* litharge (lead monoxide): rMGGAC theoretical lowest direct band-gap energy E_dir 2.810 eV; vs measured: smallest direct gap = 2.84 eV (300 K, optical absorption)
* monoclinic KTlTeSe4 (space group Cm), (001)-plane biaxial strain: +0.8%: HSE06 theoretical lowest direct band-gap energy E_dir 1.559 eV